Simulation summary

Q: What does PBEsol give for orthorhombic TaRuRhCo [Pmmm]?
A: The average volume per atom is 13.4 A^3/atom.

Q: What does PBEsol give for tetragonal TaMoC2 [P4/mmm]?
A: The average volume per atom is 10.6 A^3/atom.

Task: estimate the LDA result for orthorhombic MoO3 [Cmcm].
Answer: average volume per atom 11.9 A^3/atom
Measurements on MoO3 (Pnma) find a volume of 12.69 Å³/atom (diffraction).

Task: estimate the PET-MAD-S 1.6 (machine-learned potential) result for trigonal TaSi3C2Ge2 [P3m1].
Answer: average volume per atom 14.4 A^3/atom

Q: What does r²SCAN give for cubic BaSrHf2O6 [Fm-3m] (-1.2% biaxial strain in the (001) plane)?
A: The average volume per atom is 13.9 A^3/atom.

Q: What does PBE give for orthorhombic ordered Zr0.5Ti0.5Si2 [F222]?
A: The average volume per atom is 15.5 A^3/atom.

Task: estimate the PBEsol result for monoclinic Sc2InN3 [C2/m].
Answer: average volume per atom 11.7 A^3/atom

Task: estimate the LDA result for SnSi3 [P3m1] (+3.6% uniaxial strain along [1-100]).
Answer: average volume per atom 23.0 A^3/atom